Calculated properties

When LaSb3O9 in Cmcm, orthorhombic is calculated with r2SCAN meta-GGA, the band-gap shift per unit pressure is 59.9 meV/GPa, the calculated V(dE_g/dV) is -8.99 eV, the calculated dE_g^dir/d ln V is -8.99 eV and the bulk modulus under hydrostatic loading is 150 GPa.
When Cs2K5O2Br3 in I4/mmm, tetragonal is calculated with r2SCAN+rVV10, the band-gap shift per unit pressure is 68.7 meV/GPa, the calculated V(dE_g/dV) is -1.27 eV, the calculated dE_g^dir/d ln V is -1.27 eV and the bulk modulus under hydrostatic loading is 18.4 GPa.
We ran r2SCAN+rVV10 on C14H11ClN2OS in P-1, triclinic and found that its band-gap shift per unit pressure is -92.5 meV/GPa, its calculated V(dE_g/dV) is 1.05 eV, its calculated dE_g^dir/d ln V is 1.33 eV and its bulk modulus under hydrostatic loading is 11.3 GPa.
We ran r2SCAN+U on LaCrTeO6 in P-31c, trigonal and found that its band-gap shift per unit pressure is 17.9 meV/GPa, its calculated V(dE_g/dV) is -2.57 eV, its calculated dE_g^dir/d ln V is -2.70 eV, its d ln μ/d ln V of the magnetic moment μ is 0.13 and its bulk modulus under hydrostatic loading is 143 GPa.
We ran r2SCAN meta-GGA on Ba2HfF8 in Pnma and found that its band-gap shift per unit pressure is 28.1 meV/GPa, its calculated V(dE_g/dV) is -1.49 eV, its calculated dE_g^dir/d ln V is -1.55 eV and its bulk modulus under hydrostatic loading is 53.1 GPa.
When Sr2ZnAs2 (strontium zinc arsenide) in Cmc21, orthorhombic is calculated with r2SCAN+rVV10, the band-gap shift per unit pressure is 57.5 meV/GPa, the calculated V(dE_g/dV) is -2.72 eV, the calculated dE_g^dir/d ln V is -2.72 eV and the bulk modulus under hydrostatic loading is 47.3 GPa.
We ran r2SCAN meta-GGA on Ca3SiN3F in C2/c, monoclinic and found that its band-gap shift per unit pressure is 44.0 meV/GPa, its calculated V(dE_g/dV) is -4.22 eV, its calculated dE_g^dir/d ln V is -4.92 eV and its bulk modulus under hydrostatic loading is 96.0 GPa.
When Sr4Nb3O10(PO4) in P1, triclinic is calculated with r2SCAN meta-GGA, the band-gap shift per unit pressure is -65.4 meV/GPa, the calculated V(dE_g/dV) is 5.76 eV, the calculated dE_g^dir/d ln V is 3.16 eV and the bulk modulus under hydrostatic loading is 88.0 GPa.
When fluorite-type HgF2 is calculated with r2SCAN meta-GGA, the band-gap shift per unit pressure is 0.5 meV/GPa, the calculated V(dE_g/dV) is -0.06 eV, the calculated dE_g^dir/d ln V is -0.06 eV and the bulk modulus under hydrostatic loading is 106 GPa. Experiment gives HgF2 (Fm-3m) a bulk modulus of 94.4 GPa (powder, high-pressure X-ray diffraction).
When K2SnO3 (potassium tin oxide) in Pnma, orthorhombic is calculated with r2SCAN meta-GGA, the band-gap shift per unit pressure is 57.8 meV/GPa, the calculated V(dE_g/dV) is -2.92 eV, the calculated dE_g^dir/d ln V is -2.92 eV and the bulk modulus under hydrostatic loading is 50.6 GPa.
We ran r2SCAN+rVV10 on CsC6HO4Cl2·2H2O in P21/c, monoclinic and found that its band-gap shift per unit pressure is -54.2 meV/GPa, its calculated V(dE_g/dV) is 0.92 eV, its calculated dE_g^dir/d ln V is 0.93 eV and its bulk modulus under hydrostatic loading is 17.0 GPa.
We ran r2SCAN+rVV10 on SrSnO2 (strontium tin oxide) in Pmmn, orthorhombic and found that its band-gap shift per unit pressure is -11.1 meV/GPa, its calculated V(dE_g/dV) is 0.36 eV, its calculated dE_g^dir/d ln V is 0.25 eV and its bulk modulus under hydrostatic loading is 32.8 GPa.